According to HSE06, In2GaP3 in P3m1, #156 has a calculated widest band gap in the vicinity of the Fermi level of 1.431 eV and a calculated energy gap between occupied and unoccupied states of 1.431 eV. According to PBEsol, a Cs(Rb) center in vacancy-ordered double perovskite rubidium hexachloroplatinate (1-in-8 replacement) has a calculated widest band gap in the vicinity of the Fermi level of 1.816 eV and a calculated energy gap between occupied and unoccupied states of 1.816 eV. According to revPBE, a Tl(Cd) center (site 1 of 2) in ordered Cd0.4Zn0.6S in Cm, #8 (1-in-6 replacement) (remark: doubtful: the moment doesn't fit the electron count, so bands are partly filled on this k-mesh) has a calculated widest band gap in the vicinity of the Fermi level of 0.797 eV and a calculated energy gap between occupied and unoccupied states of 0.000 eV. According to PBE+D3(BJ), an I(Te) center in Sb2Se2Te in R3m, #160 (-1% equibiaxial strain parallel to (0001), I doping level 25%) has a calculated widest band gap in the vicinity of the Fermi level of 0.283 eV and a calculated energy gap between occupied and unoccupied states of 0.000 eV. According to r2SCAN, NbVO5 in Cc has a calculated widest band gap in the vicinity of the Fermi level of 2.364 eV and a calculated energy gap between occupied and unoccupied states of 2.364 eV. According to BLYP, a V(Zn)⁰ center (site 4 of 5) in MgZn5O6 in Cm, #8 (24-atom host supercell) has a calculated widest band gap in the vicinity of the Fermi level of 1.421 eV and a calculated energy gap between occupied and unoccupied states of 0.000 eV. According to vdW-DF-cx, a S(N) center in AgNO2 (silver nitrite) in Imm2, #44 (1-in-8 replacement) has a calculated widest band gap in the vicinity of the Fermi level of 0.337 eV and a calculated energy gap between occupied and unoccupied states of 0.337 eV. When undoped BaTiO3 (perovskite, P4mm) is measured, the band gap is 3.3 eV (approximate). According to HSE06, a V(O)⁰ center (next to 2 Ti) in BaTiO3 (BTO) in Pm, #6 (30-atom host supercell) (remark: doubtful: the cells may differ in a second way, such as a distortion that only some of them made, so their differences needn't come from the stated change) has a calculated widest band gap in the vicinity of the Fermi level of 2.731 eV. According to r²SCAN+D4, a V(K)⁰ center in antifluorite dipotassium oxide (48-atom host supercell) has a calculated widest band gap in the vicinity of the Fermi level of 2.271 eV and a calculated energy gap between occupied and unoccupied states of 0.000 eV. At the LDA level, a Cd(Sb) center (site 3 of 4) in Ge2Sb4SeTe7 in P1, #1 (1-in-8 replacement) shows a calculated widest band gap in the vicinity of the Fermi level of 0.275 eV and a calculated energy gap between occupied and unoccupied states of 0.000 eV. As measured, undoped Li2ZrTeO6 (R3) has an optical gap of 4.06 eV (at an unstated temperature). According to LDA, a Hg(Li) center (site 1 of 2) in Li2ZrTeO6 in R3, #146 (1-in-8 replacement) has a calculated widest band gap in the vicinity of the Fermi level of 2.393 eV and a calculated energy gap between occupied and unoccupied states of 0.000 eV. At the HSE06@PBE level, Mg2Cd2SeTe3 in C2, #5 shows a calculated widest band gap in the vicinity of the Fermi level of 2.141 eV and a calculated energy gap between occupied and unoccupied states of 2.141 eV. According to PBE, Ga5AlP3As3 in Pm, #6 has a calculated widest band gap in the vicinity of the Fermi level of 1.347 eV and a calculated energy gap between occupied and unoccupied states of 1.347 eV. At the PBE level, Ag substituting for Cu in CdCuF4 in I4/mcm (1 in 4) (remark: doubtful) shows a calculated widest band gap in the vicinity of the Fermi level of 0.691 eV and a calculated energy gap between occupied and unoccupied states of 0.420 eV. According to HSE06@PBE, ordered W0.5Mo0.5Te2 in P-6m2, #187 (-1.5% biaxial strain in the (0001) plane) has a calculated widest band gap in the vicinity of the Fermi level of 1.010 eV and a calculated energy gap between occupied and unoccupied states of 1.010 eV. At the PBEsol level, a Mg(Zn) center (next to 3 S and 1 Se) in ordered ZnS0.5Se0.5 in R3m, #160 (1-in-14 replacement) shows a calculated widest band gap in the vicinity of the Fermi level of 1.529 eV and a calculated energy gap between occupied and unoccupied states of 1.529 eV.